NiPS3 (C2/m): calculated and measured properties

Curie-Weiss temperature: calculated: r2SCAN -158 K | expt.: -712 K
Highest zone-center phonon (calculated without LO-TO splitting): calculated: rVV10 530 cm⁻¹; r2SCAN+rVV10 574 cm⁻¹ | expt.: 589.6 cm⁻¹ (monoclinic layered, single crystal, 4 K, Raman scattering)
Band gap: calculated: TASK, on the r2SCAN+rVV10 structure 1.57 eV; r2SCAN 1.40 eV; HLE17, on the r2SCAN+rVV10 structure 1.47 eV; mBJ 2.21 eV; PBE+D2 0.43 eV; PBEsol 0.40 eV; BEEF-vdW 0.88 eV; LDA 0.25 eV; PBE0 3.36 eV; r2SCAN0, on the r2SCAN+rVV10 structure 4.34 eV; vdW-DF-cx 0.28 eV; MS2 1.69 eV; PBE 0.66 eV; HSE06 2.94 eV | expt.: 1.8 eV (optical gap, roughly, the onset of absorption above weak d–d peaks, between 10 and 400 K, by spectroscopic ellipsometry, on a single crystal); 1.6 eV (monoclinic, approximate)
Debye temperature: calculated: r2SCAN+rVV10 347 K | expt.: 210 K (layered van der Waals honeycomb, single crystal, calorimetric, specific heat)